Calculated properties

At the HSE06 level, VNbO4 (P-4m2) shows a maximum spin magnetic moment on a single atom of 1.877 Bohr magnetons.
According to PET-MAD-S 1.6 (machine-learned potential), IrCoNb2 (Pmn21) (ε_biax = -4.5% in the (010) plane, all other strains zero) (remark: doubtful: it relaxed to a cell whose proportions differ from the given one's by over 8%) has an E_strained − E_unstrained of 105.9 meV atom⁻¹ and an avg. in-plane stress (+ = tension) of -26.59 GPa.
At the PBEsol level, Al2Ga4InN7 (R3m) shows an a of 3.200 Å, a cell length c of 55.25 Å, a D_calc of 5.550 g/cm³ and a mean nearest-neighbour distance of 1.934 Å.
At the HSE06 level, Cr2AgScO8 (I-4m2) (at a pressure of 12 GPa) shows an electron effective mass of 1.18 m_0.
At the MACE-MPA-0 (machine-learned potential) level, Ni4La2P3 (I-4m2) shows a C44 of 47.03 GPa, a Poisson's ratio (Hill) of 0.316, a v_L (polycrystal) of 5.293 km/s, a transverse sound velocity v_t of the polycrystalline aggregate of 2.743 km/s and a Debye characteristic temperature from elastic data of 358.8 K.
According to PBEsol, W2Si (P-31m) (+2% biaxial strain in the (0001) plane, other dimensions held) has a 589 nm reflectivity of 52.65 %, a refractive index at 589 nm of 4.606, an Im(ñ) at 589 nm of 2.736, a refractive index at 193 nm of 1.287 and an Im(ñ) at 193 nm of 2.496.
According to r2SCAN, CuV3 (Pm-3m) has a near-Fermi-level density of states (DOS, window half-width ≈ 0.2 eV) of 1.562 states/eV per atom and an average v_F of 2.374 10⁵ m/s.
At the optB88-vdW level, a 2D sheet of GeBiSbTe4 shows an electron effective mass of 0.10 m_0.
At the PET-OMat-S (machine-learned potential) level, TlHg2CsTe4 (I222) shows an incompressibility of 8 GPa.
According to PBEsol+DMFT, RuMn4Hf5 (P4/mmm) has a maximum long-time d-shell magnetic moment in the paramagnetic phase of 0.738 Bohr magnetons, a highest instantaneous on-site magnetic moment of the d electrons of 2.016 Bohr magnetons and a mass enhancement m*/m of 1.542.
According to PBEsol, Si3Ge5 (R3m) (biaxial ε_∥ = -1.5%, (0001) plane) has an E_strained − E_unstrained of 6.160 meV atom⁻¹ and an avg. in-plane stress (+ = tension) of -3.007 GPa.
At the HSEsol level, Mn16SiGe (C2/m) shows a near-Fermi-level density of states (DOS, window half-width ≈ 0.4 eV) of 0.581 states/eV per atom.
At the r2SCAN level, VIn3O7 (R3m) shows an electron effective mass of 0.69 m_0.
At the HSE06+D3(BJ) level, Sn3ZrSe8 (P-3m1) shows a calculated energy band gap of 0.80 eV.
According to rSCAN, NbCsCl3 (P63/mmc) (remark: doubtful: it includes the strain energy of another functional's geometry) has a formation energy of -1.63 eV per atom.
According to HSE06, Sc4SiGeO10 (I-4m2) (+3% shear deformation between [110] and [001]) has a calculated minimum direct band gap of 4.604 eV, an E_strained − E_unstrained of 3.214 meV atom⁻¹ and a shearing stress (τ) of 2.674 GPa.
According to rigid-ion Morse (force field), ZnMg2Ge2O7 (P-421m) has a C11 of 49.54 GPa, a C12 of 75.00 GPa, a C13 of 0.74 GPa, a C33 of 47.11 GPa and a C44 of -3.48 GPa.
According to PBEsol, BiMoN3 (Ama2) (+2% uniaxial strain along [100]) has a directionally averaged hole effective mass (harmonic mean) of 0.465 m_0, an E_strained − E_unstrained of 3.635 meV atom⁻¹ and a σ_uniaxial (tensile > 0) of 3.839 GPa.
At the MS0 level, Sc8C2N2Se3S (C2/m) shows a near-Fermi-level density of states (DOS, window half-width ≈ 0.4 eV) of 0.269 states/eV per atom.
At the PBEsol level, Zn5MgTe6 (P3m1) (remark: doubtful) shows a static ε_r of 10.9.
According to PET-OMat-S (machine-learned potential), AlAu2Pd3 (Cmmm) has a formation energy of -0.47 eV per atom.
In experiments on C3H12GaN (R3m), the volume is 9.78 Å³/atom (150 K, diffraction). At the r²SCAN+D3(BJ) level, C3H12GaN (R3m) shows a cell volume per atom of 9.0 Å3/atom.
According to LDA, GeSbTe3 (P21/m) (+1.5% shear deformation between [010] and [100]) (remark: doubtful) has a near-Fermi-level density of states (DOS, window half-width ≈ 0.2 eV) of 0.573 states/eV per atom.
At the AM05 level, FePtCaGe2 (I-4m2) (in the unit cell of CaCuFeGe2) shows a near-Fermi-level density of states (DOS, window half-width ≈ 0.2 eV) of 0.476 states/eV per atom.